Simulation summary

[DFT (PBE)] SrF2 (P42/mnm): density ρ = 3.462 g/cc, average nearest-neighbor distance ⟨dNN⟩ = 2.436 Å, lattice parameter a = 5.569 Å, unit-cell edge length c = 3.886 Å, minimum nearest-neighbour distance for Sr = 2.436 Å [expt.: SrF2 (fluorite, Fm-3m): density = 4.277 g/cm³ (from X-ray cell)]
[PET-MAD-S 1.6 (machine-learned potential)] CaMgF4 (Pmn21): formation enthalpy = -3.94 eV per atom
[DFT (PBEsol)] cubic LiNiAl2 (#225), at the lattice parameters of LiIrAl2: average nearest-neighbor distance ⟨dNN⟩ = 2.595 Å, average of the 8 shortest interatomic distances from the Ni site = 2.595 Å
[DFT (PBEsol)] trigonal ordered Ge0.25Si0.75O2 (#149), P312-ordered, unlike-pair fraction 38%: configurational energy (P3 ordering taken as zero) = -0.615 meV/atom
[MACE-MPA-0+D3(BJ) (machine-learned potential)] Zn3InAlO6 (R3m): formation enthalpy = -1.78 eV per atom
[PET-MAD-S 1.6 (machine-learned potential)] cubic LAO (#221), +1% biaxial strain parallel to (001) (remark: without LO-TO splitting): highest optical phonon frequency at Γ = 672 cm⁻¹
[DFT (PBEsol)] trigonal magnesium germanium nitride (MgGeN2) (#156) (remark: doubtful): distance from nitrogen to the closest atom in its first coordination shell = 1.758 Å
[DFT (PBE)] trigonal FeAlNP (#156), at the lattice parameters of FeAlNAs: electronic DOS in a window of about ±0.2 eV centered on the Fermi energy = 0.742 states/eV per atom, ⟨vF⟩ = 2.636 10⁵ m/s, spin polarization P close to the Fermi level = -39.38 %, max. atomic spin moment ms = 3.365 Bohr magnetons
[DFT (PBE)] rhombohedral Y2ZnO4 (#160), -4.5% biaxial strain parallel to (11-20) (remark: doubtful): harmonic mean of the directional hole effective masses = 2.086 m0
[DFT (PBEsol)] tetragonal scandium orthophosphate (ScPO4) (#82), +0.8% biaxial strain parallel to (001) (remark: doubtful): electron effective mass m* = 6.57 m0
[DFT (LDA)] OsSi (Pm-3m): theoretical energy gap = 0.00 eV [expt.: OsSi (cubic FeSi type, P213): band gap = 0.34 eV (300 K)]
[HSE06@PBE] molybdenum ditelluride (MoTe2), two-dimensional crystal, uniaxially strained in-plane by +3%, normal to a shortest lattice vector: theoretical smallest direct gap = 1.567 eV
[SevenNet-0 (machine-learned potential)] tetragonal ordered W0.5Mo0.5O3 (#123) (remark: without LO-TO splitting): highest optical phonon frequency at Γ = 839 cm⁻¹
[DFT (LDA)] ZrCl4 (P2/c), +0.75% shear strain between [010] and [001]: electron effective mass m* = 2.15 m0
[HSE06@PBE] rutile germania (#136), ε_[100] = +0.8%, uniaxial: theoretical smallest direct gap = 2.942 eV [expt.: unstrained GeO2 (rutile, P42/mnm): band gap = 4.68 eV (10 K, optical absorption)]
[rev-vdW-DF2] hexagonal HgSnS2 (#187): lattice parameter a = 4.118 Å, unit-cell edge length c = 16.62 Å, density ρ = 5.218 g/cc, average nearest-neighbor distance ⟨dNN⟩ = 2.567 Å
[PET-MAD-S 1.6 (machine-learned potential)] cubic tantalum monocarbide (TaC) (#216), +6.75% shear, axes [001] and [110]: total energy per atom referenced to zero strain = 17.45 meV/atom, shear stress component = 6.167 GPa
[AM05] W (Im-3m): electronic DOS in a window of about ±0.2 eV centered on the Fermi energy = 0.440 states/eV per atom, ⟨vF⟩ = 8.288 10⁵ m/s, polycrystalline shear modulus in the Voigt-Reuss-Hill approximation = 162.1 GPa, Young's modulus (Voigt–Reuss–Hill average) = 418.9 GPa, elastic modulus C11 = 560.1 GPa, elastic modulus C12 = 223.0 GPa [expt.: shear modulus = 160.6 GPa (293 K), Young's modulus = 400 GPa (wire), C11 = 502 GPa (single crystal, 298 K), C12 = 204 GPa (single crystal, 300 K)]
[PET-MAD-S 1.6 (machine-learned potential)] rhombohedral ordered AlP0.2As0.8 (#160): wavenumber of the lowest-lying optical phonon at the Brillouin zone centre (negative if imaginary) = 53.63 cm⁻¹
[DFT (r2SCAN)] 14H-silicon carbide (#156), ε_[1-100] = +0.8%, uniaxial: lattice parameter a = 3.095 Å, unit-cell edge length c = 35.21 Å, density ρ = 3.206 g/cc, average nearest-neighbor distance ⟨dNN⟩ = 1.887 Å, distance from carbon to the closest atom in its first coordination shell = 1.887 Å, distance from carbon to the furthest atom in its first coordination sphere = 1.895 Å [expt.: unstrained SiC (P3m1): a = 3.08, c = 35.277 Å (diffraction); unstrained SiC (phase not stated): density = 3200 kg/m³ (filament)]
[DFT (PBE)] cubic AlPb2BiO6 (#225): wavenumber of the lowest-lying optical phonon at the Brillouin zone centre (negative if imaginary) = -156.7 cm⁻¹
[DFT (PBEsol)] monoclinic Hf2Ti5IrSi8 (#6): electronic DOS in a window of about ±0.4 eV centered on the Fermi energy = 0.478 states/eV per atom
[rVV10] hexagonal TcNBr (#187): density ρ = 7.136 g/cc, average nearest-neighbor distance ⟨dNN⟩ = 2.378 Å, lattice parameter a = 3.005 Å, unit-cell edge length c = 11.41 Å, d_avg (Tc site to first-shell neighbours) = 2.587 Å
[DFT (PBEsol)] PtAu (R-3m): lattice parameter a = 2.808 Å, unit-cell edge length c = 14.01 Å, density ρ = 20.42 g/cc, average nearest-neighbor distance ⟨dNN⟩ = 2.808 Å, minimum nearest-neighbour distance for Au = 2.808 Å